{"compound": "LiMnO2", "space_group": "C2", "method": "r2SCAN", "maximum local moment m_max [μB]": 3.21, "saturation magnetisation μ_0M_s [T]": 0.00, "energy advantage of parallel spin alignment over the best alternative arrangement [meV per magnetic atom]": -32, "expt.": "LiMnO2 (Pmmn): ordered moment 3.69 μB (for Mn, at 11 K, by neutron diffraction, on a powder)"}
{"compound": "RbInSe2", "space_group": "I4/mcm", "system": "gap: HSE06, wavelength: 589, thickness: 500", "method": "r²SCAN+rVV10 with independent particles and HSE06's gap", "independent-particle electronic dielectric constant": 5.37}
{"compound": "TiMoP2", "space_group": "Imm2", "method": "PBE", "computed energy band gap [eV]": 0.00}
{"compound": "LiReNF5", "space_group": "P-1, no. 2", "method": "r2SCAN", "E_hull (compound itself excluded from the hull) [meV/atom]": 3}
{"compound": "Cr3GeN", "space_group": "P-421m, no. 113", "method": "PBEsol", "remark": "the magnetic order is undecided", "maximum local moment m_max [μB]": 0.41, "saturation magnetisation μ_0M_s [T]": 0.10, "unsigned degree of spin polarisation at E_F [%]": 15}
{"compound": "Eu2GeS4", "space_group": "P21/m", "method": "r²SCAN+rVV10", "remark": "the magnetic order is undecided", "net magnetic moment μ [μB per atom]": 2.00}
{"compound": "BaPt2Ag3", "space_group": "P6/mmm, no. 191", "method": "r2SCAN", "volume per atom [A^3/atom]": 21.1}
{"compound": "Ir3Te4", "space_group": "R-3m, no. 166", "method": "r²SCAN+rVV10", "mass per unit volume [g/cc]": 11.19, "E_hull (compound itself excluded from the hull) [meV/atom]": 203, "E_coh [eV atom⁻¹]": 4.78, "Fermi-level density of states [per eV per atom]": 0.37}
{"compound": "(ClO2)ClO4", "space_group": "Cc, no. 9", "method": "r²SCAN+D4", "formation energy from the elements [eV atom⁻¹]": 0.14}
{"compound": "Tl2PdF4", "space_group": "P4/mmm", "method": "r²SCAN+rVV10", "formation energy from the elements [eV atom⁻¹]": -1.71}
{"compound": "TmOBr", "space_group": "P4/mmm, no. 123", "method": "HSE06", "remark": "4f levels left out", "computed energy band gap [eV]": 1.85}
{"compound": "LiSr2AuP2", "space_group": "Pmma, no. 51", "method": "r²SCAN+rVV10", "net magnetic moment μ [μB per atom]": 0.00}
{"compound": "NbRe2Sb", "space_group": "Fm-3m, no. 225", "method": "r²SCAN+rVV10", "volume per atom [A^3/atom]": 16.4}
{"compound": "K3W5O15", "space_group": "P4/mbm, no. 127", "method": "r2SCAN", "formation energy from the elements [eV atom⁻¹]": -2.37}
{"compound": "Sc2BeC2", "space_group": "I4/mmm, no. 139", "method": "r²SCAN+rVV10", "net magnetic moment μ [μB per atom]": 0.00}
{"compound": "LiNi2Si", "space_group": "Fm-3m", "method": "r2SCAN", "shear modulus μ [GPa]": 69, "modulus of elasticity [GPa]": 182}
{"compound": "Ba3Gd2O5Br2", "space_group": "I4/mmm, no. 139", "method": "r²SCAN+rVV10", "volume per atom [A^3/atom]": 21.4}
{"compound": "Pd2VSn", "space_group": "I4/mmm, no. 139", "method": "r2SCAN", "net magnetic moment μ [μB per atom]": 0.00}
{"compound": "ScAuGe", "space_group": "P63/mmc, no. 194", "method": "PBE", "formation energy from the elements [eV atom⁻¹]": -0.64}
{"compound": "Eu2SiSe4", "space_group": "P21, no. 4", "method": "r²SCAN+rVV10", "net magnetic moment μ [μB per atom]": 2.00}
{"compound": "NaZnN", "space_group": "P-6m2, no. 187", "method": "r2SCAN", "volume per atom [A^3/atom]": 13.7}
{"compound": "FeSCl", "space_group": "Pca21", "method": "r²SCAN+rVV10", "maximum local moment m_max [μB]": 3.48, "saturation magnetisation μ_0M_s [T]": 0.00, "energy advantage of parallel spin alignment over the best alternative arrangement [meV per magnetic atom]": -365}
{"compound": "Li5Zn6Sc3S13", "space_group": "P3m1, no. 156", "method": "r2SCAN", "net magnetic moment μ [μB per atom]": 0.00}
{"compound": "CsVO2Cl2", "space_group": "Pnma, no. 62", "method": "r2SCAN", "formation energy from the elements [eV atom⁻¹]": -2.17}
{"compound": "Sr2PbF6", "space_group": "P-3m1, no. 164", "method": "r2SCAN", "mass per unit volume [g/cc]": 5.53, "E_hull (compound itself excluded from the hull) [meV/atom]": 1, "E_coh [eV atom⁻¹]": 4.98}
{"compound": "NiGa2", "space_group": "Fm-3m, no. 225", "method": "the RPA on formation and cohesion (on PBEsol's orbitals)", "formation energy in the random phase approximation [eV atom⁻¹]": -0.30}
{"compound": "solid hydrogen peroxide (H2O2)", "system": "compare: mixture", "method": "LDA against the same mixture", "LDA energy relative to the mixture of competing phases [meV/atom]": 235}
{"compound": "Rb2SnSb2Se6", "space_group": "P-3, no. 147", "method": "r²SCAN+rVV10", "mass per unit volume [g/cc]": 4.76, "E_hull (compound itself excluded from the hull) [meV/atom]": 6, "E_coh [eV atom⁻¹]": 3.17}
{"compound": "high-temperature clinoenstatite (MgSiO3)", "method": "PBE", "bulk modulus B_0 [GPa]": 91, "expt.": "bulk modulus 104 GPa (clinoenstatite HP-C2/c, high-pressure phase)"}
{"compound": "TbCuGe", "space_group": "P63mc, no. 186", "method": "r2SCAN", "shear modulus μ [GPa]": 51, "modulus of elasticity [GPa]": 129}
{"compound": "CaSnO3", "space_group": "R-3", "method": "HSE06", "volume per atom [A^3/atom]": 13.3, "expt.": "volume 13.29 Å³/atom (diffraction)"}
{"compound": "Co2P", "space_group": "P4/nmm", "method": "r2SCAN", "net magnetic moment μ [μB per atom]": 0.00}